Crystal; Symmetry; System; measured; Functional; Remark; Calculated smallest direct gap [eV]
hexagonal La2O2S; P-3m1, #164; at 6 GPa; -; HSE06@PBE; -; 4.970
K2Te; Fm-3m, #225; -1% biaxial strain in the (001) plane; -; DFT-PBE; -; 2.266
ScAlN2; P3m1; -; -; hybrid DFT (HSE06); -; 4.648
GaBP2; P-4m2, #115; +1% biaxial strain in the (001) plane; -; DFT (LDA); -; 0.629
wurtzite AlN; P63mc, #186; -0.75% biaxial strain in the (0001) plane; unstrained AlN (hexagonal, P63mc): band gap = 6.0 eV; GW (G0W0 from PBE); -; 5.824
cubic CsSrCl3; Pm-3m; -; -; DFT-PBEsol; -; 5.145
ordered Ga0.5In0.5N; P3m1, #156; -; Ga0.5In0.5N (alloy, wurtzite, P63mc): band gap = 1.75 eV (film, 295 K, optical absorption); PBE+D3(BJ); -; 0.270
antifluorite Li2Te; -; -; -; GW (G0W0 from LDA); -; 4.552
wurtzite MgSe; P63mc, #186; at 3 GPa; MgSe (zinc blende, F-43m) at ambient pressure: band gap = 4.05 eV (300 K); HSE06@PBE; -; 3.812
ordered InP0.5As0.5; I-42d, #122; -; -; DFT-PBEsol; doubtful: the gap is so narrow that the bands may be crossed or inverted; 0.078
CuAu-ordered Ga0.5Al0.5N; P-4m2, #115; +1.6% biaxial strain in the (001) plane; -; GW (G0W0 from PBE); -; 4.225
LiNCO; R3m, #160; -; -; DFT (LDA); -; 4.735
ordered Cd0.5Zn0.5S; P-4m2, #115; -; -; HSE06@PBE; -; 2.526
antifluorite Rb2Se; -; -; -; revPBE; -; 2.365
zinc-blende GaP; F-43m, #216; -; smallest direct gap = 2.89 eV (zincblende, 0 K); GW (G0W0 from PBEsol); -; 2.747
RbO3Br; R3m; -1% biaxial strain in the (0001) plane; -; HSE06@PBE; -; 5.197
alpha-GeTe; R3m, #160; -2% biaxial strain in the (0001) plane; -; DFT-PBE; -; 0.756
zinc-blende AlP; F-43m; -1% biaxial strain in the (001) plane; unstrained AlP (cubic, F-43m): smallest direct gap = 3.6 eV (4.2 K, at Γ point); GW (G0W0 from PBE); -; 4.213
Al3P2As; Imm2; -; -; DFT-PBEsol; -; 1.445
wurtzite GaN; -; -2.25% biaxial strain in the (0001) plane; unstrained GaN (hexagonal, P63mc): band gap = 3.4 eV; DFT-PBE; -; 2.007
AlBN2; R3m, #160; +1.6% biaxial strain in the (0001) plane; -; HSE06@PBE; -; 5.389
stishovite (SiO2); P42/mnm; -; optical gap = 8.75 eV (single crystal, 290 K, optical absorption threshold); HSE06@PBE; -; 7.514
AlBAs2; P-4m2; -; -; DFT-PBE; -; 0.738
rock-salt SrS; Fm-3m; at 1 GPa; SrS (NaCl type, Fm-3m) at ambient pressure: smallest direct gap = 4.83 eV (single crystal, 2 K, direct gap at X point); HSE06@PBE; -; 3.957